DFT results

Within evGW@r2SCAN, BSF (P2₁/m, #11) is found to have a calculated E_gap of 6.1 eV. NaMg₂Cd₂P₃ (R-3m, #166) was studied in r2SCAN0, where its calculated E_gap equals 2.3 eV. Within HISS+SOC, Ga4PAs2Sb (I-42m) is found to have a calculated E_gap of 1.5 eV. Within r2SCAN, VInPF₆ (P3, #143) is found to have a calculated E_gap of 2.2 eV. MgPb₂Ge₂S₅ (R3m, #160) (lattice fixed to that of MgPb₂Sn₂S₅) was studied in GW (G0W0@PBEsol), where its calculated E_gap equals 0.9 eV. Within HSE06, c-BN is found to have a calculated E_gap of 5.9 eV. Experimentally, BN (F-43m) has a band gap of 6.4 eV (zincblende, 300 K). CsRbLiInH₆ (P3m1, #156) (-1.6% isotropic strain within the (0001) plane) was studied in LDA, where its calculated E_gap equals 1.3 eV. Within PBEsol, Li₃BrICl (Cc, #9) (-0.75% isotropic strain within the (100) plane) is found to have a calculated E_gap of 4.3 eV. ordered In₀.₇₅Ga₀.₂₅P (Pmm2, #25) was studied in LDA, where its calculated E_gap equals 0.5 eV. As measured, In0.75Ga0.25P (P63mc) has a band gap of 1.6 eV (nanostructure, 10 K, photoluminescence assigned to band-to-band emission). SrCu2O3 (Cmmm) was studied in r2SCAN, where its calculated E_gap equals 0.0 eV. Within HSE06, CdHg₄S₃Te₂ (R3m, #160) (lattice fixed to that of MgHg₄S₃Te₂) is found to have a calculated E_gap of 0.0 eV. Within HSEsol, LaYGa₂Si₂ (P-3m1, #164) is found to have a calculated E_gap of 0.0 eV. Within HSE06, ordered Cd₀.₂₅Zn₀.₇₅O (P-4m2, #115) is found to have a calculated E_gap of 1.8 eV. Measurements on Cd0.25Zn0.75O (alloy, P63mc) find a band gap of 2.46 eV (film, near-band-edge luminescence). Within LAK, TiWCr₂ (Fm-3m, #225) is found to have a calculated E_gap of 0.0 eV. Be₂CuGaSe₄ (I-42m, #121) was studied in HSE06, where its calculated E_gap equals 2.8 eV. Within HSE06, MgSiO3 (Ibam) is found to have a calculated E_gap of 6.1 eV. As measured, MgSiO3 (enstatite, Pbca) has a band gap of 8.8 eV (300 K, normal-incidence specular reflectance).